Calculated properties

Within DFT (PBEsol), Co3Ni7 [Amm2] (+2% uniaxial strain along [100]) is found to have a lattice parameter a of 3.542 Å, a b-axis lattice constant of 3.453 Å, a cell length c of 17.07 Å, a ρ of 9.350 g/cm3, a mean nearest-neighbor separation of 2.419 Å and a shortest bond length from Ni to its first coordination sphere of 2.411 Å.
Within DFT (r2SCAN), ZrCd2 [I41/amd] (-0.75% biaxial strain in the (001) plane) is found to have a lattice parameter a of 4.339 Å, a cell length c of 27.07 Å, a ρ of 8.236 g/cm3, a mean nearest-neighbor separation of 3.069 Å, a shortest bond length from Cd to its first coordination sphere of 3.068 Å and a longest Cd–neighbour distance in the first coordination sphere of 3.150 Å.
Pt7Ni4 [P-1] was studied in DFT (PBEsol), where its lattice parameter a equals 4.601 Å, its b-axis lattice constant equals 4.661 Å, its cell length c equals 7.070 Å, its ρ equals 17.86 g/cm3, its mean nearest-neighbor separation equals 2.626 Å and its shortest bond length from Pt to its first coordination sphere equals 2.611 Å.
MgHf3N4 [I4/mmm] (+1.5% uniaxial strain along [001]) was studied in DFT (r2SCAN), where its lattice parameter a equals 4.453 Å, its cell length c equals 9.110 Å, its ρ equals 11.32 g/cm3, its mean nearest-neighbor separation equals 2.226 Å, its shortest bond length from Mg to its first coordination sphere equals 2.226 Å and its longest Mg–neighbour distance in the first coordination sphere equals 2.258 Å.
Within DFT (r2SCAN), Nb2Mo5 [C2/m] (-1.5% biaxial strain in the (001) plane) is found to have a lattice parameter a of 9.954 Å, a b-axis lattice constant of 3.142 Å, a cell length c of 7.215 Å, a ρ of 9.899 g/cm3, a mean nearest-neighbor separation of 2.713 Å and a shortest bond length from Mo to its first coordination sphere of 2.682 Å.
PdCo3 [P63/mmc] (spins parallel) was studied in DFT (PBEsol), where its lattice parameter a equals 5.130 Å, its cell length c equals 4.072 Å, its ρ equals 10.14 g/cm3 and its mean nearest-neighbor separation equals 2.461 Å.
Within DFT (r2SCAN), Ta7Mo [I4/mmm] (+1.5% biaxial strain in the (001) plane) is found to have a lattice parameter a of 4.717 Å, a cell length c of 12.91 Å, a ρ of 15.75 g/cm3, a mean nearest-neighbor separation of 2.843 Å, a shortest bond length from Ta to its first coordination sphere of 2.838 Å and a longest Ta–neighbour distance in the first coordination sphere of 3.336 Å.
Mn2CuIn [F-43m] was studied in DFT (PBEsol), where its lattice parameter a equals 6.103 Å, its ρ equals 8.423 g/cm3 and its mean nearest-neighbor separation equals 2.643 Å.
4H-SnS2 [P63mc] (at 2 GPa) was studied in r2SCAN+D3(BJ), where its lattice parameter a equals 3.632 Å, its cell length c equals 11.41 Å, its ρ equals 4.658 g/cm3, its mean nearest-neighbor separation equals 2.556 Å, its shortest bond length from Sn to its first coordination sphere equals 2.555 Å and its longest Sn–neighbour distance in the first coordination sphere equals 2.557 Å. When SnS2 (P-3m1) at ambient pressure is measured, the density is 4.5 g/cm³ (288 to 298 K). When SnS2 (berndtite-4H, P63mc) at ambient pressure is measured, a = 3.65, c = 11.8 Å.
LaPt [P63/mmc] was studied in DFT (r2SCAN), where its lattice parameter a equals 4.629 Å, its cell length c equals 5.736 Å, its ρ equals 10.42 g/cm3 and its mean nearest-neighbor separation equals 2.950 Å.
Within DFT (r2SCAN), Nb4MoSi3 [I4/mcm] is found to have a lattice parameter a of 9.961 Å, a cell length c of 5.031 Å, a ρ of 7.342 g/cm3 and a mean nearest-neighbor separation of 2.599 Å.
TaTi3Co12 [Immm] was studied in DFT (r2SCAN) (remark: doubtful), where its lattice parameter a equals 4.982 Å, its b-axis lattice constant equals 7.694 Å, its cell length c equals 9.970 Å, its ρ equals 8.967 g/cm3, its mean nearest-neighbor separation equals 2.478 Å and its shortest bond length from Ti to its first coordination sphere equals 2.469 Å.
Nb5Te4 [I4/m] (+1% biaxial strain in the (001) plane) was studied in DFT (r2SCAN), where its lattice parameter a equals 10.48 Å, its cell length c equals 3.670 Å, its ρ equals 8.040 g/cm3, its mean nearest-neighbor separation equals 2.818 Å, its shortest bond length from Nb to its first coordination sphere equals 2.800 Å and its longest Nb–neighbour distance in the first coordination sphere equals 3.041 Å. As measured, unstrained Nb5Te4 (I4/m) has a = 10.231, c = 3.719 Å (diffraction).
Zr2Te [Cmcm] (-1.5% biaxial strain in the (010) plane) was studied in DFT (r2SCAN), where its lattice parameter a equals 3.680 Å, its b-axis lattice constant equals 14.77 Å, its cell length c equals 4.854 Å, its ρ equals 7.806 g/cm3, its mean nearest-neighbor separation equals 3.027 Å and its shortest bond length from Zr to its first coordination sphere equals 3.002 Å.
Within DFT (r2SCAN), CdSn2Se3 [I4/mmm] is found to have a lattice parameter a of 4.215 Å, a cell length c of 17.62 Å, a ρ of 6.224 g/cm3 and a mean nearest-neighbor separation of 2.817 Å.
Within DFT (r2SCAN), Mo3Ru3AgAl [Pmm2] is found to have a lattice parameter a of 4.890 Å, a b-axis lattice constant of 4.998 Å, a cell length c of 4.873 Å, a ρ of 10.12 g/cm3, a mean nearest-neighbor separation of 2.457 Å and a shortest bond length from Al to its first coordination sphere of 2.612 Å.
Within DFT (r2SCAN), Y3RhAgPdGa3 [P-6] (+0.75% uniaxial strain along [11-20]) is found to have a lattice parameter a of 7.360 Å, a cell length c of 3.793 Å, a ρ of 7.370 g/cm3, a mean nearest-neighbor separation of 2.762 Å, a shortest bond length from Pd to its first coordination sphere of 2.817 Å and a longest Pd–neighbour distance in the first coordination sphere of 2.901 Å.
Ta3Ti2W3 [Immm] was studied in DFT (r2SCAN), where its lattice parameter a equals 3.233 Å, its b-axis lattice constant equals 4.537 Å, its cell length c equals 18.38 Å, its ρ equals 14.66 g/cm3, its mean nearest-neighbor separation equals 2.733 Å and its shortest bond length from W to its first coordination sphere equals 2.681 Å.
Within r2SCAN+D3(BJ), ZrW2MoSe3S5 [Pm] (-0.5% uniaxial strain along [100]) is found to have a lattice parameter a of 5.725 Å, a b-axis lattice constant of 3.298 Å, a cell length c of 12.62 Å, a ρ of 6.634 g/cm3, a mean nearest-neighbor separation of 2.454 Å and a shortest bond length from Zr to its first coordination sphere of 2.480 Å.
WHfS2Te2 [P-3m1] (at 3 GPa) was studied in r2SCAN+D3(BJ), where its lattice parameter a equals 3.280 Å, its cell length c equals 27.07 Å, its ρ equals 8.975 g/cm3, its mean nearest-neighbor separation equals 2.655 Å, its shortest bond length from Hf to its first coordination sphere equals 2.883 Å and its longest Hf–neighbour distance in the first coordination sphere equals 2.884 Å.
Within DFT (PBEsol), Fe3Co3Pd2 [P4mm] is found to have a lattice parameter a of 2.775 Å, a cell length c of 12.39 Å, a ρ of 9.703 g/cm3, a mean nearest-neighbor separation of 2.449 Å, a shortest bond length from Fe to its first coordination sphere of 2.366 Å and a longest Fe–neighbour distance in the first coordination sphere of 2.850 Å.
Within DFT (PBEsol), Na2CdSTe [P3m1] is found to have a lattice parameter a of 4.566 Å, a cell length c of 7.149 Å, a ρ of 4.091 g/cm3 and a mean nearest-neighbor separation of 2.725 Å.
Within hybrid DFT (HSE06), ordered CsSrP0.5As0.5 [P4mm] is found to have a lattice parameter a of 5.432 Å, a cell length c of 8.211 Å, a ρ of 3.749 g/cm3, a mean nearest-neighbor separation of 3.254 Å, a shortest bond length from Cs to its first coordination sphere of 3.577 Å and a longest Cs–neighbour distance in the first coordination sphere of 3.607 Å.
CF5NS2 [P-1] was studied in HSE06+D3, where its lattice parameter a equals 4.842 Å, its b-axis lattice constant equals 7.323 Å, its cell length c equals 7.945 Å, its ρ equals 2.198 g/cm3, its mean nearest-neighbor separation equals 1.492 Å and its shortest bond length from F to its first coordination sphere equals 1.570 Å. As measured, CF5NS2 (P-1) has a = 4.851, b = 7.407, c = 7.946 Å (single crystal, low-temperature single-crystal X-ray diffraction, on the paper's own axes).
Within DFT (r2SCAN), Ti3VN4 [Cmmm] is found to have a lattice parameter a of 5.937 Å, a b-axis lattice constant of 8.416 Å, a cell length c of 2.979 Å, a ρ of 5.591 g/cm3, a mean nearest-neighbor separation of 2.101 Å and a shortest bond length from Ti to its first coordination sphere of 2.102 Å.
Pt3CuSi6 [R-3m] was studied in DFT (r2SCAN), where its lattice parameter a equals 3.941 Å, its cell length c equals 35.14 Å, its ρ equals 8.616 g/cm3 and its mean nearest-neighbor separation equals 2.463 Å.
Na2ScTiO4 [P2/m] (+0.8% biaxial strain in the (001) plane) was studied in DFT (r2SCAN), where its lattice parameter a equals 5.419 Å, its b-axis lattice constant equals 3.114 Å, its cell length c equals 5.666 Å, its ρ equals 3.718 g/cm3, its mean nearest-neighbor separation equals 2.174 Å and its shortest bond length from Ti to its first coordination sphere equals 2.095 Å.
O [I4/mmm] (at 4 GPa, started as Fmmm) was studied in r2SCAN+D3(BJ) (remark: doubtful: the cell's symmetry or starting geometry may have kept it from a lower structure), where its lattice parameter a equals 2.310 Å, its cell length c equals 7.064 Å, its ρ equals 2.820 g/cm3, its mean nearest-neighbor separation equals 1.218 Å and its shortest O–X distance (X any atom) equals 1.218 Å. Experimentally, O (solid) at ambient pressure has a density of 1.568 g/cm³ (0 K).
Within DFT (PBEsol), ordered Hf0.5Ti0.5O2 [P-421m] (+1% biaxial strain in the (001) plane) is found to have a lattice parameter a of 4.751 Å, a cell length c of 6.113 Å, a ρ of 6.990 g/cm3, a mean nearest-neighbor separation of 1.970 Å, a shortest bond length from Ti to its first coordination sphere of 1.936 Å and a longest Ti–neighbour distance in the first coordination sphere of 2.030 Å. When unstrained Hf0.5Ti0.5O2 (Pbcn) is measured, the density is 7.21 g/cm³.
Within DFT (r2SCAN), Sc5GaTe4 [I4/m] (at 0.5 GPa) is found to have a lattice parameter a of 9.231 Å, a cell length c of 5.797 Å, a ρ of 5.411 g/cm3 and a mean nearest-neighbor separation of 2.789 Å.
Within hybrid DFT (HSE06), ordered ZrPtSn0.25Ge0.25Si0.5 [Pm] (+2.4% uniaxial strain along [001]) is found to have a lattice parameter a of 7.559 Å, a b-axis lattice constant of 4.328 Å, a cell length c of 7.747 Å, a ρ of 9.728 g/cm3, a mean nearest-neighbor separation of 2.644 Å and a shortest bond length from Ge to its first coordination sphere of 2.645 Å.
V5Co [Cmmm] (+1.5% biaxial strain in the (001) plane) was studied in DFT (r2SCAN), where its lattice parameter a equals 2.992 Å, its b-axis lattice constant equals 12.53 Å, its cell length c equals 4.077 Å, its ρ equals 6.816 g/cm3, its mean nearest-neighbor separation equals 2.529 Å and its shortest bond length from Co to its first coordination sphere equals 2.529 Å.